Calculated properties

MgZnPt6 [Fm-3m] (-2.4% biaxial strain in the (111) plane) was studied in r²SCAN+SOC, where its volume equals 14.5 Å³ per atom. NiCuH<sub>6</sub> (nickel copper hydride) [R-3] was studied in RPA@r²SCAN, where its formation energy equals 0.46 eV per atom. Within hybrid DFT (HSE06), S<sub>6</sub>Se<sub>2</sub>Sn<sub>3</sub>Ti [C2] (under 0.5 GPa) is found to have a computed smallest direct gap of 0.927 eV. Within DD-RSH-CAM, CaCdHP [P6<sub>3</sub>mc] (under biaxial strain of +1% in the (0001) plane) is found to have a computed band gap of 2.03 eV. Within DFT (r2SCAN), TlI-type tin monosulfide (ε<sub>biax</sub> = +2% in the (010) plane, all other strains zero) is found to have an electron effective mass of 0.25 electron masses. Measurements on unstrained SnS (orthorhombic, Pnma) find an electron mass of 0.45 m_e (density-of-states). Within DFT (PBEsol), AsCuNpO [P4/nmm] is found to have a formation energy of -1.39 eV per atom. CrAs2Se6 [R3] (+0.8% biaxial strain in the (0001) plane) was studied in rev-vdW-DF2, where its volume equals 26.2 Å³ per atom. As<sub>4</sub>Mg<sub>2</sub>SiSn [I-4] (under biaxial strain of +1% in the (100) plane) was studied in GLLB-SC, where its electron effective mass equals 0.14 electron masses. AlMo<sub>5</sub> intermetallic [Cmmm] was studied in DFT (r2SCAN), where its density of states within about 0.2 eV of the Fermi level equals 0.787 states/eV per atom, its shear modulus (Hill average) equals 95.74 GPa, its Young's modulus (Hill average) equals 252.7 GPa, its Poisson's ratio (Hill average) equals 0.320, its longitudinal speed of sound in a polycrystal equals 6.309 km/s and its transverse speed of sound in a polycrystal equals 3.249 km/s. Within DFT (r2SCAN), CdSSeZn [P6<sub>3</sub>mc] is found to have a computed band gap of 1.66 eV. In experiments on Cd0.5Zn0.5S0.5Se0.5 (wurtzite, P63mc), the band gap is 2.45 eV (film, 300 K, optical transmission). C8H6CrS4 [P-1] was studied in rVV10, where its computed smallest direct gap equals 1.835 eV. Co<sub>4</sub>PtPd<sub>2</sub>Ni<sub>3</sub> intermetallic [P4mm] (under 20 GPa) was studied in PBEsol+SOC, where its density of states within about 0.2 eV of the Fermi level equals 1.251 states/eV per atom, its largest spin moment on one atom equals 1.739 μB and its largest orbital moment on one atom, in size equals 0.087 μB. BiGe<sub>2</sub>Sb<sub>3</sub>Te<sub>8</sub> [Pm] was studied in r²SCAN+rVV10, where its volume equals 31.6 Å³ per atom. Within hybrid DFT (HSE06), BaCaMnO4 [I4mm] (+1.5% uniaxial strain along [001], other dimensions held) is found to have a magnetic moment of 0.00 μB per atom. Within DFT (r2SCAN), Ba3SrAu2O [C2/m] (+1% uniaxial strain along [010]) is found to have a lattice constant a of 7.272 Å, a lattice constant b of 17.07 Å, a lattice constant c of 4.974 Å, a density of 6.701 g/cm³, a mean distance to the nearest neighbour of 2.891 Å and a shortest distance from Sr to its first shell of neighbours of 2.487 Å. Within DFT-LDA, SnO2 [P6222] (remark: doubtful) is found to have a hole mass (harmonic mean over directions) of 6.040 m_e. Within DFT (PBEsol), La<sub>3</sub>YBiSb<sub>3</sub> (lanthanum yttrium bismuth antimonide) [Amm2] is found to have a volume of 32.7 Å³ per atom. Ba<sub>2</sub>CaTe<sub>3</sub> (barium calcium telluride) [P-3m1] was studied in DFT (PBEsol), where its elastic constant C13 equals 26.23 GPa, its elastic constant C33 equals 53.02 GPa, its elastic constant C44 equals 27.98 GPa, its Poisson's ratio (Hill average) equals 0.265, its longitudinal speed of sound in a polycrystal equals 3.448 km/s and its transverse speed of sound in a polycrystal equals 1.950 km/s. Within HSEsol, NaBi<sub>2</sub>TaO<sub>6</sub> (sodium bismuth tantalum oxide) [R3] (R3-type order, 100% pairs of dissimilar atoms) is found to have a computed band gap of 4.29 eV. MnSb<sub>4</sub>Se<sub>8</sub> [R-3m] (under biaxial strain of +1.6% in the (0001) plane) was studied in MS0, where its density of states within about 0.4 eV of the Fermi level equals 0.387 states/eV per atom, its spin polarisation near the Fermi level equals 11.54 % and its largest spin moment on one atom equals 4.117 μB. Within PBEsol+DMFT, HfS<sub>3</sub>TeV [P3m1] (under biaxial strain of -3% in the (0001) plane) is found to have a computed band gap of 0.00 eV. Within HSE06+BSE, NaCuSe (sodium copper selenide) [Cmme] is found to have a median energy of the optical transitions of 4.599 eV. B<sub>2</sub>BaGa<sub>2</sub>O<sub>7</sub> [Cmcm] (under biaxial strain of -4.5% in the (001) plane) was studied in hybrid DFT (HSE06), where its computed smallest direct gap equals 6.131 eV, its energy relative to the unstrained cell equals 38.04 meV/atom and its mean in-plane stress, positive in tension equals -11.05 GPa. Within DFT (r2SCAN), Ba<sub>2</sub>Na<sub>3</sub>Se<sub>2</sub>Te<sub>2</sub> [I4/mmm] is found to have a density of 4.262 g/cm³, a mean distance to the nearest neighbour of 3.010 Å, a lattice constant a of 5.769 Å, a lattice constant c of 17.72 Å and a mean distance from the Na site to its 4 nearest neighbours of 2.961 Å. VPO<sub>5</sub> (vanadyl phosphate) [P4/nmm] (starting from the P4/n structure) was studied in BEEF-vdW, where its bulk modulus equals 54 GPa. ordered Cs<sub>0.5</sub>Rb<sub>0.5</sub>O [C2] (C2-type order, 62% pairs of dissimilar atoms) was studied in DFT-LDA, where its hole mass (harmonic mean over directions) equals 4.044 m_e and its energy relative to the C2/c order equals 2.539 meV/atom. Within DFT (PBEsol), Ni<sub>4</sub>Mo<sub>3</sub>WS<sub>16</sub> (nickel molybdenum tungsten sulfide) [C2] is found to have a formation energy of -0.45 eV per atom. Within DFT (PBEsol), D03 triiron silicide is found to have a lattice constant a of 5.529 Å, a density of 7.689 g/cm³, a mean distance to the nearest neighbour of 2.394 Å, a shortest distance from Si to its first shell of neighbours of 2.394 Å and a longest distance from Si to its first shell of neighbours of 2.394 Å. As measured, it has a = 5.655 Å (BiF3 type (D03)) and a density of 7.25 g/cm³ (D0_3, from lattice parameters). Within AM05, wurtzite zinc sulfide [P6<sub>3</sub>mc] (under biaxial strain of +1.5% in the (11-20) plane) is found to have a computed band gap of 2.10 eV. Experimentally, unstrained ZnS (2H, P63mc) has a band gap of 3.91 eV (2 K, gap at Gamma). CsNa<sub>2</sub>Au<sub>3</sub>Sb<sub>2</sub> (cesium sodium gold antimonide) [R-3m] was studied in PET-OMat-S (machine-learned potential), where its shear modulus (Hill average) equals 5.95 GPa, its Young's modulus (Hill average) equals 15.82 GPa, its elastic constant C11 equals 34.74 GPa, its elastic constant C12 equals 22.04 GPa, its elastic constant C13 equals 18.82 GPa and its elastic constant C33 equals 13.85 GPa. In3Al3P5Sb [P3m1] (-1.5% biaxial strain in the (10-10) plane) was studied in DFT (r2SCAN), where its computed band gap equals 0.00 eV. purple plague (AuAl2) [Fm-3m] was studied in DFT (PBEsol), where its density of states within about 0.2 eV of the Fermi level equals 0.303 states/eV per atom and its mean Fermi velocity equals 10.98 10⁵ m/s.